[DFT-PBEsol] cubic antiperovskite Sr3NBi (remark: without LO-TO splitting): top zone-centre optical mode = 230 cm-1
[PET-OMat-S (machine-learned potential)] Sc2InYN4 [Cmmm] (remark: without LO-TO splitting): top zone-centre optical mode = 598 cm-1
[PET-OMAD-S (machine-learned potential)] ordered RuGe0.25Si0.75 [R3] (remark: without LO-TO splitting): top zone-centre optical mode = 426 cm-1
[PET-OMAD-S (machine-learned potential)] InTe [Fm-3m], at 6 GPa (remark: without LO-TO splitting): top zone-centre optical mode = 119 cm-1
[PET-OMAD-S (machine-learned potential)] rock-salt PbTe [Fm-3m] (remark: without LO-TO splitting): top zone-centre optical mode = 42 cm-1; vs experiment: highest zone-centre phonon = 18 cm⁻¹ (rock salt, 5 K, optical spectroscopy)
[DFT-r2SCAN] rock-salt HfC [Fm-3m] (remark: without LO-TO splitting): top zone-centre optical mode = 420 cm-1
[DFT-PBEsol] Li2RhIn [F-43m] (remark: without LO-TO splitting): top zone-centre optical mode = 395 cm-1
[DFT-r2SCAN] Ta3W3Al2 [R32] (remark: without LO-TO splitting): top zone-centre optical mode = 325 cm-1
[DFT-PBEsol] vacancy-ordered double perovskite Rb2PtCl6 [Fm-3m] (remark: without LO-TO splitting): top zone-centre optical mode = 340 cm-1
[DFT-PBEsol] TiMoCu2 [P-6m2] (remark: without LO-TO splitting): top zone-centre optical mode = 254 cm-1
[DFT-PBEsol] ordered Sc0.5Al0.5N [P3m1] (remark: without LO-TO splitting): top zone-centre optical mode = 745 cm-1
[DFT-PBEsol] 2H-germanium carbide, at p = 1.5 GPa (remark: without LO-TO splitting): top zone-centre optical mode = 771 cm-1
[SevenNet-l3i5 (machine-learned potential)] La2Se2S [P-3m1] (remark: doubtful: it relaxed to a cell whose proportions differ from the given one's by over 8%; without LO-TO splitting): top zone-centre optical mode = 165 cm-1
[PET-OMAD-S (machine-learned potential)] ordered Hf0.5Zr0.5N [P-6m2] (remark: without LO-TO splitting): top zone-centre optical mode = 636 cm-1
[PET-OMAD-S (machine-learned potential)] ScAgSn [F-43m] (remark: without LO-TO splitting): top zone-centre optical mode = 205 cm-1
[DFT-PBEsol] antifluorite dimagnesium germanide [Fm-3m] (remark: without LO-TO splitting): top zone-centre optical mode = 254 cm-1
[WC] alpha-titanium [P63/mmc], (0001)-plane biaxial strain: +0.8% (remark: without LO-TO splitting): top zone-centre optical mode = 199 cm-1
[PET-OMAD-S (machine-learned potential)] GaBP2 [R3m] (remark: without LO-TO splitting): top zone-centre optical mode = 707 cm-1
[PBE+D4] B2 MgAg [Pm-3m], at 5 GPa (remark: without LO-TO splitting): top zone-centre optical mode = 233 cm-1
[DFT-PBEsol] LuAuSn [F-43m] (remark: without LO-TO splitting): top zone-centre optical mode = 143 cm-1
[DFT-PBEsol] CsLuS2 [R-3m] (remark: without LO-TO splitting): top zone-centre optical mode = 279 cm-1
[MACE-MPA-0 (machine-learned potential)] β-elemental tin, at p = 3 GPa (remark: without LO-TO splitting): top zone-centre optical mode = 129 cm-1; vs experiment: Sn (beta-Sn, body-centred tetragonal, I41/amd) at ambient pressure: highest zone-centre phonon = 125.1 cm⁻¹ (300 K, Raman scattering)
[DFT-PBEsol] boron nitride [F-43m], uniaxial strain ∥ [110]: +2.4% (remark: without LO-TO splitting): top zone-centre optical mode = 1056 cm-1; vs experiment: unstrained BN (zinc blende (cubic), F-43m): highest zone-centre phonon = 1056 cm⁻¹ (Raman scattering)
[PET-OMAD-S (machine-learned potential)] Ga2AlP2Sb [I-4m2] (remark: without LO-TO splitting): top zone-centre optical mode = 408 cm-1
[DFT-PBEsol] ordered Sc0.5Ga0.5N [R-3m] (remark: without LO-TO splitting): top zone-centre optical mode = 639 cm-1
[PET-OMAD-S (machine-learned potential)] K2PtC2 [P-3m1] (remark: without LO-TO splitting): top zone-centre optical mode = 1790 cm-1; vs experiment: highest zone-centre phonon = 1840 cm⁻¹ (powder, Raman)
[DFT-PBEsol] Cd2HgSSe2 [I-4m2] (remark: without LO-TO splitting): top zone-centre optical mode = 252 cm-1
[DFT-PBEsol] chalcopyrite ZnSnP2 [I-42d] (remark: without LO-TO splitting): top zone-centre optical mode = 350 cm-1
[rVV10] β′-CuZn (remark: without LO-TO splitting): top zone-centre optical mode = 193 cm-1
[DFT-PBEsol] L11 PtCu, ε = +4.5% along [0001], all other strain components zero (remark: without LO-TO splitting): top zone-centre optical mode = 200 cm-1
[PET-OMat-S (machine-learned potential)] TaNb2C3 [P-3m1] (remark: without LO-TO splitting): top zone-centre optical mode = 620 cm-1
[DFT-PBEsol] SnIn2 [Fm-3m] (remark: without LO-TO splitting): top zone-centre optical mode = 106 cm-1